First-principles data

We ran HSE06+D3(BJ) on Cu2O in Pn-3m (-1.5% uniaxial strain along [111]) and found that its theoretical direct gap E$_{g}$,dir is 2.095 eV. When unstrained Cu2O (cuprite, Pn-3m) is measured, the band gap is 2.17 eV. We ran GLLB-SC on monoclinic GeSi$_{2}$N$_{4}$ in P2$_{1}$/m (+3% equibiaxial strain in (001)) and found that its theoretical bandgap is 5.22 eV. When cubic tin(IV) nitride in I-43d is calculated with RPBE (remark: doubtful: it includes the strain energy of another functional's geometry), the formation energy is 0.52 eV/atom. We ran DFT-PBEsol on calcio-olivine (C2S) ((010) biaxial strain, ε$_{∥}$ = +2.4%, ε$_{⊥}$ = 0) and found that its theoretical direct gap E$_{g}$,dir is 4.173 eV. When orthorhombic In$_{4}$GaSb$_{5}$ in Imm2 (uniaxially strained by -2.4% along [001]) is calculated with PET-OMAD-S (machine-learned potential), the total energy per atom referenced to zero strain is 2.216 meV atom⁻¹ and the uniaxial stress (+ tensile, − compressive) is -0.836 GPa. We ran PET-OMat-S (machine-learned potential) on orthorhombic PtPdGe$_{2}$ in Pmn2$_{1}$ (at 5 GPa) and found that its V/N is 16.2 A^3/atom. We ran HSE06@PBE on orthorhombic HgBe$_{3}$S$_{2}$Se$_{2}$ in Pmm2 and found that its theoretical bandgap is 2.36 eV. When 1T-titanium(IV) sulfide ((0001) biaxial strain, ε$_{∥}$ = +2%, ε$_{⊥}$ = 0) is calculated with r2SCAN+rVV10, the lowest Γ-point phonon frequency excluding acoustic modes (imaginary reported as negative) is 122.7 cm⁻¹. When Bh-ordered CoPt (at 4 GPa) is calculated with DFT-PBEsol, the electronic density of states near the Fermi level (within about 0.2 eV) is 0.941 states/eV per atom, the mean carrier speed at the Fermi energy is 3.833 10⁵ m/s, the spin polarisation near the Fermi level is -63.03 % and the largest local spin magnetic moment μ$_{spin}$ is 1.965 Bohr magnetons. In experiments on CoPt (CuAuI type, P4/mmm) at ambient pressure, the ordered moment is 1.6 μB (for Co, ordered). We ran DFT (LDA) on orthorhombic Pb$_{4}$SSe$_{3}$ in Pmm2 and found that its V/N is 26.9 A^3/atom. When K3CuCr2O8 in P-3m1 is calculated with DFT-PBE (remark: without LO-TO splitting), the ω$_{max}$(Γ) is 948 cm⁻¹. We ran PBE+D3 on Ga4Se3S in P3m1 (remark: doubtful: it includes the strain energy of another functional's geometry) and found that its formation energy is -0.63 eV/atom. We ran DFT-PBEsol on indium(III) arsenide (remark: without LO-TO splitting) and found that its ω$_{max}$(Γ) is 208 cm⁻¹. As measured, InAs (F-43m) has a highest zone-centre phonon of 217.4 cm⁻¹ (zincblende, 300 K, polarized micro-Raman). When monoclinic copper cobalt tin selenide in C2 (+3% equibiaxial strain in (001)) is calculated with DFT-PBE, the V/N is 24.0 A^3/atom. Experiment gives unstrained Cu2CoSnSe4 (I-42m) a volume of 22.72 Å³/atom (diffraction). When Hf2WVO8 in C2/m (-1% biaxial strain in the (001) plane) is calculated with MACE-MPA-0 (machine-learned potential), the total energy per atom referenced to zero strain is 1.816 meV atom⁻¹ and the average in-plane normal stress (+ tensile, − compressive) is -2.364 GPa. When tetragonal dimanganese arsenide in P4/nmm (ferromagnetic (110) planes stacked antiferromagnetically) is calculated with DFT (LDA), the electronic density of states near the Fermi level (within about 0.2 eV) is 0.613 states/eV per atom, the spin polarisation near the Fermi level is 35.89 % and the largest local spin magnetic moment μ$_{spin}$ is 3.371 Bohr magnetons. Measurements on Mn2As (tetragonal, P4/nmm) find an ordered moment of 3.7 μB (powder, for Mn, Mn(I) site, neutron diffraction). When tetragonal AlNi in P4/mmm (using the AlCu cell parameters) is calculated with DFT-PBEsol, the bulk elastic modulus is 108 GPa. In experiments on unstrained AlNi (Pm-3m), the bulk modulus is 158 GPa. When orthorhombic NbTi$_{2}$Si$_{6}$ in C222 (uniaxially strained by +0.75% along [010]) is calculated with PET-OMAD-S (machine-learned potential), the V/N is 14.1 A^3/atom. We ran rev-vdW-DF2 on hexagonal SnGe in P6$_{3}$/mmc (remark: doubtful: it relaxed to a cell whose proportions differ from the given one's by over 8%) and found that its formation energy is 0.18 eV/atom. When α-BFO (+1.5% equibiaxial strain in (0001)) is calculated with SevenNet-l3i5 (machine-learned potential), the V/N is 13.2 A^3/atom. Measurements on unstrained BiFeO3 (R3c) find a volume of 12.40 Å³/atom (10 K, diffraction). We ran WC on tetragonal Pb$_{2}$CoHgO$_{4}$ in P4/mmm and found that its electronic density of states near the Fermi level (within about 0.2 eV) is 0.523 states/eV per atom, its spin polarisation near the Fermi level is -49.09 % and its largest local spin magnetic moment μ$_{spin}$ is 1.370 Bohr magnetons. When tetragonal Ca$_{2}$ZrTiO$_{6}$ in P4/mmm is calculated with DFT-PBE, the lattice constant a is 4.035 Å, the unit cell dimension c is 8.002 Å, the density ρ is 4.018 g/cm3 and the ⟨d$_{NN}$⟩ is 2.126 Å. We ran mBJ on tetragonal CaSrSn$_{2}$O$_{6}$ in P4/mmm (remark: doubtful) and found that its harmonic mean of the directional hole effective masses is 1.278 m₀. We ran MACE-MPA-0 (machine-learned potential) on tetragonal MoGeSi in I4mm (uniaxially strained by +0.75% along [001]) and found that its total energy per atom referenced to zero strain is 0.865 meV atom⁻¹ and its uniaxial stress (+ tensile, − compressive) is 2.544 GPa.